Simulation summary

compound & symmetry & case & method & remark & result & expt. \\
\hline
CuAgIn2S2Se2 & P1, #1 & - & DFT (r2SCAN) & - & a 5.805 Å; lattice constant b 5.809 Å; cell length c 7.080 Å; crystallographic density Dx 5.288 g cm⁻³; average distance from each atom to its closest neighbor 2.413 Å & - \\
RuIr & P4/mmm & - & SCAN & - & calculated energy gap 0.00 eV & - \\
C11b Ti2Pd & - & - & DFT (r2SCAN) & - & density of states within about 0.2 eV of the Fermi energy 0.588 states/eV per atom; mean Fermi velocity ⟨vF⟩ 4.472 10⁵ m/s; ħω_p (directional average) 4.579 eV; bare in-plane plasma frequency ωp,ab 4.854 eV; intraband plasma frequency ωp (E ∥ c) 3.973 eV; (ρλ)_avg over directions 11.28 10⁻¹⁶ Ω m² & - \\
PbRuTeO6 & P312, #149 & at 5 gigapascals & DFT (PBEsol) & - & largest local spin magnetic moment μ_spin 1.142 μ_B & - \\
ZrAgZn & P-6m2, #187 & - & DFT (PBEsol) & - & cell volume per atom 17.2 Å3/atom & - \\
Sr2RuRhFe2Si4 & C222, #21 & - & DFT (r2SCAN) & - & density of states within about 0.2 eV of the Fermi energy 0.601 states/eV per atom & - \\
KVBr6 & C2/m, #12 & - & N12 & - & electron effective mass m* 2.35 m0 & - \\
V2CO & R3m, #160 & - & DFT (PBEsol) & - & B0 236 GPa & - \\
Y2TeSe & P4mm & on the lattice of In2TeSe & DFT (r2SCAN) & - & bulk resistivity × MFP, basal plane 16.27 10⁻¹⁶ Ω m²; c-axis resistivity scaling figure of merit (ρ0λ) 32.48 10⁻¹⁶ Ω m² & - \\
PdSe2Br6 & P-1 & at 4 GPa & r2SCAN+D3(BJ) & without LO-TO splitting & highest optical phonon frequency at Γ 289 cm^-1 & - \\
SrEuIr4Ge4 & Cmmm, #65 & - & DFT (PBEsol) & - & cell volume per atom 18.2 Å3/atom & - \\
cubic calcium metasilicate perovskite & Pm-3m, #221 & - & hybrid DFT (HSE06) & - & calculated minimum vertical band gap 6.983 eV & - \\
HgPbS2 & Cm & - & DFT (PBEsol) & - & heat of formation -0.25 eV atom⁻¹ & - \\
Zn3CdGa2P2N8 & P1, #1 & - & r2SCAN+SOC & - & calculated energy gap 2.12 eV & - \\
CsHgBiBr3Cl3 & P1, #1 & - & DFT (r2SCAN) & - & calculated energy gap 3.13 eV & - \\
antifluorite dimagnesium carbide & - & (001) in-plane biaxial strain of +1.5% & r2SCAN+D4 & - & E(ε) − E(0) 5.392 meV/atom; mean biaxial stress (tension positive) 4.227 GPa & - \\
BaNiF6 (barium hexafluoronickelate(IV)) & R-3m, #166 & under uniaxial strain of -1% in the [1-100] direction & vdW-DF3-opt2 & - & cell volume per atom 13.4 Å3/atom & - \\
Sr2LaFe3O9 & P-3m1 & - & DFT (r2SCAN) & - & a 5.444 Å; cell length c 6.662 Å; crystallographic density Dx 6.076 g cm⁻³; average distance from each atom to its closest neighbor 2.078 Å; mean nearest-neighbour (NN) distance of iron for a coordination number of 6 1.925 Å & - \\
Mn3Te4 & R-3m & - & rVV10 & - & single-crystal elastic constant C44 10.22 GPa; largest local spin magnetic moment μ_spin 4.136 μ_B; polycrystalline Poisson's ratio ν (Hill average) 0.297 & - \\
LaPdGaN & P4/nmm & - & DFT-LDA & - & heat of formation -1.12 eV atom⁻¹ & - \\
MoPd2 & I4/mmm, #139 & in the TaPd2 lattice & hybrid DFT (HSE06) & - & calculated energy gap 0.00 eV & - \\
SrZrAu2 & P4/mmm, #123 & - & MS0 & - & cell volume per atom 23.3 Å3/atom & - \\
GaSe & Pnnm & - & DFT (PBEsol) & doubtful: two programs disagree under PBEsol & cell volume per atom 25.7 Å3/atom & GaSe (P63/mmc): volume 24.13 Å³/atom (diffraction) \\
CdHgSeTe & Pm, #6 & under uniaxial strain of -0.8% in the [001] direction & DFT (PBEsol) & without LO-TO splitting & highest optical phonon frequency at Γ 174 cm^-1 & - \\
PdTl2F6 & Fm-3m, #225 & under uniaxial strain of -0.75% in the [110] direction & PET-MAD-S 1.6 (machine-learned potential) & - & cell volume per atom 17.4 Å3/atom & - \\
Ba2O5I & C2, #5 & - & vdW-DF3-opt1 & - & cell volume per atom 20.6 Å3/atom & - \\
Ca2AgIn & Fm-3m, #225 & - & DFT (r2SCAN) & - & calculated energy gap 0.00 eV & - \\
Al2InP3 & P6322, #182 & -3.6% biaxial strain in (10-10), no Poisson relaxation & r2SCAN+rVV10 & - & density of states within about 0.4 eV of the Fermi energy 0.234 states/eV per atom; E(ε) − E(0) 38.17 meV/atom; mean biaxial stress (tension positive) -10.51 GPa & - \\
Sr2N2Cl & C2/c, #15 & - & DFT (r2SCAN) & - & density of states within about 0.2 eV of the Fermi energy 0.408 states/eV per atom; shear modulus (VRH average) 27.14 GPa; VRH Young's modulus 68.70 GPa; polycrystalline Poisson's ratio ν (Hill average) 0.266; polycrystalline longitudinal sound velocity 4.621 km s⁻¹; polycrystalline shear wave velocity 2.610 km s⁻¹ & - \\
LaYMgAl & Imm2, #44 & - & vdW-DF3-opt1 & - & density of states within about 0.4 eV of the Fermi energy 0.738 states/eV per atom & - \\
LiO8 & F222, #22 & - & HSEsol & - & density of states within about 0.2 eV of the Fermi energy 0.153 states/eV per atom & - \\
InGeTe3 & R-3, #148 & - & vdW-DF3-opt1 & doubtful & hole effective mass (harmonic mean over directions) 0.416 m0 & - \\